Calculated properties

r2SCAN gives MoRu3Al2 (P4/mmm) a volume of 13.8 Å³/atom. PBEsol predicts that Cs2NiCl5 (I4mm) has a volume of 31.6 Å³/atom. PBEsol gives TiPtS4 (I41md) a volume of 18.6 Å³/atom. r2SCAN predicts that TiMo5PtAl (Pmm2) has a volume of 15.4 Å³/atom. r2SCAN predicts that RbKMg2Bi2 (P4mm) has a volume of 34.9 Å³/atom. PET-MAD-S 1.6 (machine-learned potential) gives Pt5Se3S (P1) a volume of 18.4 Å³/atom. PBEsol predicts that anti-B-sesquioxide-type magnesium nitride has a volume of 11.6 Å³/atom. MS-PBEl predicts that CuSnBi (F-43m) has a volume of 24.0 Å³/atom. r2SCAN gives Ca2LaYGa4Si3Ge (Cm) a volume of 21.8 Å³/atom. PBEsol gives orthorhombic erbium chromite a volume of 10.6 Å³/atom. Experimentally, it has a volume of 10.83 Å³/atom (diffraction). r2SCAN predicts that Mg2Rh (Cmcm) has a volume of 16.3 Å³/atom. PBEsol gives Y2Mg3Si2 (P-1) a volume of 21.5 Å³/atom. MACE-MPA-0 (machine-learned potential) predicts that Zr2MnRh (P4/mmm) has a volume of 16.9 Å³/atom. PBEsol gives CaLa2CSn (Cmmm) a volume of 26.3 Å³/atom. TM gives MgIrLiZn (F222) a volume of 13.9 Å³/atom. r2SCAN gives LaCuGa6 (P4/mmm) a volume of 18.6 Å³/atom. PBEsol predicts that Ag8Si3GeS12 (P1) has a volume of 20.7 Å³/atom. PBEsol predicts that ordered Ge0.375Sn0.5Si0.125 (I-42m) has a volume of 28.1 Å³/atom. PBEsol predicts that PbCdSn3Te5 (Cm) has a volume of 30.7 Å³/atom. EAM (force field) predicts that Pd3Au (I4/mmm) has a volume of 15.3 Å³/atom. PBEsol gives In2AlAs3 (C2221) a volume of 26.2 Å³/atom. PBEsol gives Ta2RhNi8 (P-1) a volume of 11.8 Å³/atom. PBEsol predicts that Li3Ca3Zn5Sn (Imm2) has a volume of 20.3 Å³/atom. r2SCAN predicts that Y6Cu2ZnAg3 (I4mm) has a volume of 22.6 Å³/atom. PET-OMAD-S (machine-learned potential) predicts that B27 titanium monosilicide has a volume of 14.5 Å³/atom. rev-vdW-DF2 predicts that Ge2SSe3 (P-1) has a volume of 22.6 Å³/atom. HSE06 gives KCaBiI6 (P312) a volume of 48.0 Å³/atom. vdW-DF3-opt2 gives SrGa2Te4 (Cccm) a volume of 32.6 Å³/atom. In experiments on SrGa2Te4 (Cccm), the volume is 32.54 Å³/atom (diffraction). SevenNet-0 (machine-learned potential) predicts that Nb3Rh7 (C2/m) has a volume of 15.3 Å³/atom. PET-OMAD-S+D3(BJ) (machine-learned potential) gives ordered Cs2Te0.5Se2.5 (Cm) a volume of 33.0 Å³/atom. MACE-MPA-0 (machine-learned potential) predicts that CrMn2C (Cmcm) has a volume of 9.2 Å³/atom. HSE06 gives ordered Sn0.5Si2.5N4 (Pm) a volume of 11.2 Å³/atom.